Computed values

crystal	symmetry	case	method	remark	result	experiment
hafnium zirconium oxide (Hf3ZrO)	Cm	(021) surface plane	DFT (r2SCAN)	-	E_surf 2.0 J/m²	-
K2Pb2Ge2O7	P-3	(0001) surface plane	DFT (r2SCAN)	-	valence band maximum below the vacuum level 4.8 eV	-
ZrTeSe	P3m1	-	hybrid DFT (HSE06)	-	heat of formation -1.3 eV/atom	-
HfZn8Si7Sb16	I-4	(001) surface	DFT (r2SCAN)	may be polar	E_surf 0.7 J/m²	-
strontium lutetium oxide (Sr3Lu4O9)	R-3	-	hybrid DFT (HSE06)	-	calculated energy gap 4.7 eV	-
hafnium zirconium nitride (Hf2Zr2N3)	C2/m	(001) surface plane	r²SCAN+rVV10	-	E_surf 2.3 J/m²	-
Sr2CuInO3S	P4/nmm	face: (0 0 1)	DFT (PBEsol)	-	mean surface energy of the equilibrium morphology 0.68 J/m²; Wulff shape flatness 1; elongation of the equilibrium crystal habit 1.17; sphericity Ψ of the equilibrium particle shape 0.89; 5 nm particle formation energy -1.789 eV/atom; {001} Wulff area fraction 7.4 %	-
NaSc3Te4	I4/mmm	-	r²SCAN+rVV10	-	heat of formation -1.3 eV/atom	-
PuInBi2	P4/mmm	-	DFT (r2SCAN)	-	elongation of the equilibrium crystal habit 1.04; Wulff shape flatness 1; mean surface energy of the equilibrium morphology 0.48 J/m²; 5 nm particle formation energy -0.318 eV/atom; sphericity Ψ of the equilibrium particle shape 0.92	-
BaCuTe2	P21/c	(110) surface	DFT (r2SCAN)	-	E_surf 0.3 J/m²	-
BaSb2Se4	P21/c	-	r²SCAN+rVV10	-	net spin moment 0.0 μB/atom	-
titanium iron germanide (Ti16Fe15Ge)	Fm-3m	-	DFT (r2SCAN)	-	heat of formation -0.2 eV/atom	-
HfTi5N4	C2/m	-	r²SCAN+rVV10	-	net spin moment 0.0 μB/atom	-
6H-perovskite Ba3MgIr2O9	-	-	DFT (r2SCAN)	-	first-step weight loss due to O2 release 0.8 %	-
potassium holmium copper selenide (KHo2CuSe4)	Cmcm	(130) surface plane	r²SCAN+rVV10	-	E_surf 0.6 J/m²	-
Mg-Pd-In compound MgPd2In3	Cmcm	-	DFT (r2SCAN)	-	K0 72 GPa	-
nickel iridium silicide (NiIr16Si15)	Cm	-	DFT (r2SCAN)	the magnetic order is undecided	largest atomic magnetic moment 0.93 μ_B; saturation magnetization 0.03 T; magnitude of the spin polarisation P at the Fermi energy 15 %; energy by which FM order is favored over the best competing order 4 meV per magnetic atom	-
BeTe	F-43m	Sn on Te's site	the study of a defect (r²SCAN, against HSE06's band edges)	-	formation energy of the defect with the Fermi level at mid-gap, under growth conditions that favour it 2.58 eV	-
La3Bi2Te	Immm	(103) surface	DFT (r2SCAN)	-	work function φ 3.1 eV	-
Ag6CdBr8	Fm-3m	-	hybrid DFT (HSE06)	-	calculated energy gap 2.1 eV	-
gallium aluminum antimonide (Ga7AlSb8)	F-43m	-	r²SCAN+rVV10	-	elongation of the equilibrium crystal habit 1; Wulff shape flatness 1; surface area fraction of the dominant form on the equilibrium crystal shape 68 %; mean surface energy of the equilibrium morphology 0.722 J/m²; 5 nm particle formation energy -0.047 eV/atom; sphericity Ψ of the equilibrium particle shape 0.95	-
RbCuSe4	P212121	-	r²SCAN+rVV10	-	net spin moment 0.0 μB/atom	-
monoclinic niobium(IV) telluride	C2/m	-	rev-vdW-DF2	-	ρ_calc 7.35 g/cm³; formation energy with respect to competing phases -53 meV per atom; DOS at the Fermi level 0.40 per eV per atom	density = 7.6 g/cm³
marcasite-type ruthenium dinitride	-	(101) surface plane	DFT (r2SCAN)	-	E_surf 1.2 J/m²	-
Sb2O2(SeO4)	C2/c	-	hybrid DFT (HSE06)	-	calculated lowest direct bandgap 4.09 eV; calculated E_gap with SO coupling 3.90 eV; ρ_calc 4.68 g/cm³; formation energy with respect to competing phases 171 meV per atom	-
Li2VO3	Cmcm	-	r²SCAN+U	-	shear elastic modulus 52 GPa; Young's modulus (Y) 131 GPa	-
BaGa2B2O7	Cmcm	-	an estimate of Ce³⁺'s light (PBEsol ΔSCF and a learned potential's force constants, scaled to measurement)	-	estimated Ce³⁺ 5d→4f emission energy 4.16 eV	-
CaU2O6	Immm	-	DFT (r2SCAN)	-	largest atomic magnetic moment 0.87 μ_B; saturation magnetization 0.00 T; energy by which FM order is favored over the best competing order -3 meV per magnetic atom	-
barium copper hafnium selenide (Ba2Cu2HfSe5)	C2/m	-	HSE06 with spin-orbit coupling where it matters, averaged at 300 K, over all directions	-	average effective mass of holes with the HSE06 hybrid functional 0.60 m0	-
Cs3Y3HgCd2Se9	Cmcm	-	r²SCAN+rVV10	-	shear elastic modulus 18 GPa; Young's modulus (Y) 44 GPa	-
Zn5Se4S	I-4	-	an optimally tuned hybrid (PBE-based, with a spin-orbit correction)	-	excess of the minimum direct energy gap over Eg as predicted by the optimally tuned hybrid 0.00 eV	-
In4Sb2Se9	P21/m	-	r²SCAN+rVV10	-	ρ_calc 5.77 g/cm³; formation energy with respect to competing phases 3 meV per atom; cohesive energy 3.25 eV/atom	-